PET-OMat-S (machine-learned potential) predicts that ordered Zr0.4Ti0.6N in Immm, orthorhombic has a lowest zone-center optical phonon frequency (negative if imaginary) of 129.7 cm^-1. PBE gives a sheet of SnO2 a theoretical smallest direct gap of 3.109 eV. PET-OMat-S+D3(BJ) (machine-learned potential) predicts that ordered In0.5Al0.5P in P-4m2, tetragonal (+0.8% uniaxial strain along [001]) has a strain energy of 0.291 meV atom⁻¹ and a uniaxial tensile stress (negative in compression) of 0.517 GPa. HSE06@PBE predicts that ordered In0.4Al0.6P in Imm2, orthorhombic has a theoretical Eg of 1.94 eV. LAK predicts that BiScO3 in P4mm (remark: doubtful: it includes the strain energy of another functional's geometry) has a relative energy E_rel (reference: R3c structure) of 91.84 meV atom⁻¹. PET-MAD-S 1.6 (machine-learned potential) predicts that AgZnSi in P-6m2, hexagonal has a cell volume per atom of 16.4 A^3/atom. PBEsol predicts that In2Sc5N7 in I-4m2, tetragonal has an electron effective mass m* of 0.36 m0. PBE0@PBE predicts that ZnHfO3 in R3c, rhombohedral has a theoretical Eg of 6.20 eV. PET-OMat-S (machine-learned potential) predicts that TiBi2FeO6 in C2/m, monoclinic (remark: without LO-TO splitting) has a highest optical phonon frequency at Γ of 621 cm^-1. EAM (force field) predicts that FePt2Ni5 in P4/mmm, tetragonal (+1.5% biaxial strain in the (001) plane) has a strain energy of 2.312 meV atom⁻¹ and a mean in-plane stress σ∥ (positive = tensile) of 2.042 GPa. r²SCAN predicts that calcite-type InBO3 in R-3c, rhombohedral has a theoretical smallest direct gap of 4.035 eV. Measurements on Ga0.25Al0.75N (alloy, P63mc) find a band gap of 5.2 eV (film, doped, 295 K, photoluminescence). HSE06@PBE predicts that ordered Ga0.25Al0.75N in C2/m, monoclinic (+2% biaxial strain in the (001) plane) has a theoretical Eg of 3.69 eV.